Crystal  Symmetry  Case  Theory  Result  observed
AlFe2Zr2  Immm  -  LDA  lowest Γ-point phonon frequency excluding acoustic modes (imaginary reported as negative) 147.9 1/cm  -
RbBrCl2  R-3m  -  LDA  directionally averaged hole effective mass (harmonic mean) 1.434 m0; shear modulus (VRH average) 9.10 GPa; modulus of elasticity (Hill average) 23.98 GPa; single-crystal elastic constant C11 38.09 GPa; single-crystal elastic constant C12 17.43 GPa  -
Al3NiRu4Ti2  P4mm  -  r²SCAN+rVV10  DOS within ~0.2 eV of EF 0.432 states/eV per atom  -
RbIn2  Imma  -  r²SCAN+D3(BJ)-ATM  volume 33.2 A^3/atom  -
TiFeCoSi  F-43m  +1.5% biaxial strain in the (001) plane  MS-B86bl  DOS within ~0.2 eV of EF 0.414 states/eV per atom; mean Fermi velocity ⟨vF⟩ 2.564 10⁵ m/s; spin polarisation in the vicinity of the Fermi level 100 %; maximum local spin moment 0.673 μB; E_strained − E_unstrained 3.336 meV per atom; half-trace of the in-plane stress tensor (compression negative) 3.216 GPa  -
ordered CdS0.5Se0.25Te0.25  R3m  uniaxially strained by -0.75% along [1-100]  PET-OMAD-S (machine-learned potential)  lowest Γ-point phonon frequency excluding acoustic modes (imaginary reported as negative) 24.35 1/cm  -
NiO  P42/mmc  -  SevenNet-0 (machine-learned potential)  volume 11.6 A^3/atom  NiO (Fm-3m): volume 9.11 Å³/atom (diffraction)
Al3Pd2Sr  P6/mmm  -  MS-B86bl  calculated band gap 0.00 eV  -
GeNbSi2C3Sn  Cm  -  HSE  formation energy 0.40 eV/atom  -
GaCuNiLa  R3m  -  MACE-MPA-0 (machine-learned potential)  lowest Γ-point phonon frequency excluding acoustic modes (imaginary reported as negative) 72.15 1/cm  -
WTaGeSi3  P4mm  -  rev-vdW-DF2  DOS within ~0.2 eV of EF 0.225 states/eV per atom  -
LuHBrI  P6_3mc  -  r²SCAN+rVV10  volume 23.1 A^3/atom  -